First-principles data

| formula | space group | case | experimental value | theory | remark | result |
|---|---|---|---|---|---|---|
| LaF2I | R-3m | +3% biaxial strain in the (0001) plane, other dimensions held | - | r2SCAN+D3(BJ) | doubtful: two programs disagree under rev-vdW-DF2 | calculated min. direct gap 3.529 eV |
| SrCaMgPAs | Cmc21 | - | - | DD-PBE0 | - | calculated min. direct gap 1.980 eV |
| wurtzstannite ZnCu2SiSe4 | - | - | smallest direct gap = 2.35 eV (wurtz-stannite, 300 K) | SOGGA11-X | - | calculated min. direct gap 3.652 eV; median optical transition energy 8.329 eV |
| C4H8N2O2S | P-1, No. 2 | - | - | evGW@r2SCAN | - | calculated min. direct gap 5.895 eV |
| C20H8Cl4N2 | P21/c, No. 14 | at 4 GPa | - | r2SCAN+D3(BJ) | - | calculated min. direct gap 0.343 eV |
| TlHCl2 | P21/m | - | - | HSE06 hybrid DFT | - | calculated min. direct gap 4.424 eV |
| Ca2ScO3F | P4/nmm | on the lattice of Sr2ScO3F | - | DD-r2SCANH | - | calculated min. direct gap 6.115 eV |
| KGaS2 | I-42d | - | - | SCAN0 | - | calculated min. direct gap 4.708 eV |
| delafossite GaCuO2 | R-3m | - | GaCuO2 (Pna21): band gap = 1.47 eV (powder, diffuse reflectance absorption edge) | HISS+SOC | - | calculated min. direct gap 4.822 eV |
| InN | P42/mnm, No. 136 | - | InN (wurtzite, P63mc): band gap = 0.7 eV (298 K, approximate) | HSE06 hybrid DFT | - | calculated min. direct gap 0.821 eV; hole effective mass mh* harmonically averaged over directions 0.221 m_0 |
| Zn7Se6Te | R3m, No. 160 | - | - | HSE06 hybrid DFT | - | calculated min. direct gap 1.428 eV |
| Co4YNaO8 | F-43m, No. 216 | -1% biaxial strain in the (001) plane | - | r2SCAN meta-GGA | - | calculated min. direct gap 1.730 eV |